Computed values

Compound; Space group; Case; Theory; Remark; Result; measured
WSiC2; P3m1; -; RPBE; doubtful: it includes the strain energy of another functional's geometry; formation energy 0.22 eV/atom; -
ThPd2H2; P6/mmm, no. 191; -; MS2; -; volume 13.3 Å³/atom; -
AlB2-type titanium diboride; -; -; MACE-MPA-0 (machine-learned potential); -; volume 8.5 Å³/atom; volume = 8.55 Å³/atom (diffraction)
rock-salt PbTe; Fm-3m; +2.4% uniaxial strain along [001], other dimensions held; GW (G0W0@PBE); -; calculated smallest direct gap 1.069 eV; unstrained PbTe (rocksalt, Fm-3m): smallest direct gap = 0.32 eV (300 K)
Tl2InBiF6; Fm-3m, no. 225; -; GGA-PBEsol; -; "density 6.791 g/cm³; mean distance to the nearest neighbour 2.487 Å; lattice constant a 9.390 Å; mean distance from the Bi site to its 6 nearest neighbours 2.255 Å"; -
PtNiGeSi; Pmn21, no. 31; +0.75% biaxial strain in the (100) plane; GGA-PBEsol; -; "longest distance from Ni to its first shell of neighbours 2.934 Å; strain normal to the (100) plane -0.865 %"; -
wurtzite indium arsenide; P63mc, no. 186; +2% uniaxial strain along [1-100]; GGA-PBE; -; lowest optical phonon at the zone centre (negative if imaginary) 38.76 cm⁻¹; -
Zn2CdTe3; Cmc21; -; DFT-LDA; -; electron effective mass 0.06 m_e; -
LaPt5; P6/mmm, no. 191; -; WC; -; volume 18.4 Å³/atom; volume = 18.42 Å³/atom (diffraction)
chalcopyrite magnesium silicon nitride; -; +3% uniaxial strain along [110]; GGA-PBEsol; -; mean transverse strain -1.206 %; -
cubic perovskite CsCdF3; Pm-3m; -1.6% biaxial strain in the (001) plane; GGA-PBEsol; -; "density 5.783 g/cm³; mean distance to the nearest neighbour 2.387 Å; shortest distance from Cd to its first shell of neighbours 2.193 Å; longest distance from Cd to its first shell of neighbours 2.256 Å; strain normal to the (001) plane 1.211 %"; unstrained CsCdF3 (perovskite (cubic), Pm-3m): density = 5.639 g/cm³ (298 K, X-ray)
Mn6PAs3; Cmc21, no. 36; -; GGA-PBE; -; largest spin moment on one atom 2.970 μB; -